Computed values

Within MACE-MPA-0 (machine-learned potential), RbYSn₂O₆ (I-42m, No. 121) is found to have a minimum optical phonon frequency ω_min at the Γ point (imaginary modes negative) of -166.9 cm^-1.
Within GGA-PBE, Pb₅Si₃C₄ (Pm, No. 6) is found to have a DOS near EF (about ±0.4 eV) of 0.293 states/eV per atom.
InGaAl₂O₆ (Cm, No. 8) (under biaxial strain of +1.5% in the (010) plane) was studied in PBE0@PBE, where its computed minimum direct band gap equals 5.155 eV.
Within GGA-PBEsol, TiSi (Cmmm, No. 65) is found to have a longest Si–X distance (X = first-shell neighbor) of 2.803 angstrom.
Within r²SCAN, BaCuRuAs₂ (I-4m2, No. 119) is found to have a V/N of 21.4 Å³/atom.
Within GGA-PBEsol, TiNiGa (P-62m, No. 189) is found to have a V/N of 13.4 Å³/atom. As measured, it has a volume of 14.08 Å³/atom (diffraction).
AlFe₂Si (Fm-3m, No. 225) was studied in GGA-PBEsol, where its V/N equals 10.7 Å³/atom.
Within PET-OMAD-S (machine-learned potential), ZrTa₇C₈ (P2/m, No. 10) (at a pressure of 5 GPa) is found to have a V/N of 10.9 Å³/atom.
Within GGA-PBE, Ca₂CoVO₆ (P4/mmm, No. 123) is found to have an E_form of -2.27 eV atom⁻¹.
spinel MgTi₂O₄ (under biaxial strain of -1% in the (001) plane) was studied in GGA-PBEsol (remark: doubtful), where its energy relative to the unstrained structure equals 1.528 meV/atom and its mean in-plane stress (negative in compression) equals -2.051 GPa.
Within r²SCAN, PbMoS₂Se₂ (Cm, No. 8) is found to have a DOS near EF (about ±0.2 eV) of 0.390 states/eV per atom.
Within GGA-PBE, Ti₆CN₅ (P-3m1, No. 164) is found to have an E_form of -1.61 eV atom⁻¹.
Within GGA-PBE, HfTi2Ni3Sn3 (Imm2) (+1.6% uniaxial strain along [001], other dimensions held) (remark: doubtful) is found to have an average electron effective mass of 0.71 m₀.
Ta₇Co₆ (R-3m, No. 166) was studied in r²SCAN, where its DOS near EF (about ±0.4 eV) equals 0.960 states/eV per atom.
Within GGA-PBEsol, Sn2Pb3Si3 (R3m) (+2% biaxial strain in the (0001) plane) is found to have a V/N of 33.5 Å³/atom.
Within rVV10, ScGe2SbS5 (P3m1) is found to have a minimum optical phonon frequency ω_min at the Γ point (imaginary modes negative) of -42.10 cm^-1.
A 2D slab of TaSnS₃Se (strained +1% along both in-plane axes) was studied in r²SCAN (remark: doubtful), where its workfunction equals 5.46 eV.
NaFe₂O₃ (P-3m1, No. 164) ([1-100] axis strained uniaxially by +1.5%) was studied in GGA-PBEsol (remark: not the ground state), where its largest single-site spin moment (m_max) equals 3.838 μB.
Within GGA-PBE, Sc₂InGaN₄ (R-3m, No. 166) (remark: doubtful: it includes the strain energy of another functional's geometry) is found to have an E_form of -0.82 eV atom⁻¹.
Cs₂SnI₆ double perovskite ([001] axis strained uniaxially by -1%) was studied in PET-OMAD-S+D3(BJ) (machine-learned potential), where its minimum optical phonon frequency ω_min at the Γ point (imaginary modes negative) equals 12.97 cm^-1.
CrWCN (P3m1) was studied in r²SCAN (remark: doubtful: it includes the strain energy of another functional's geometry), where its E_form equals -0.25 eV atom⁻¹.
Within GGA-PBEsol, Mg₅Se₄Te (Imm2, No. 44) is found to have an orientationally averaged effective hole mass (harmonic average) of 0.560 m₀.
Within GGA-PBEsol, KNaMgF4 (I4mm) (-2.4% biaxial strain in the (001) plane) is found to have a computed minimum direct band gap of 6.420 eV.
Within PET-MAD-S 1.6+D3(BJ) (machine-learned potential), Ag₂InGaTe₄ (I-4, No. 82) is found to have a K0 of 45 GPa.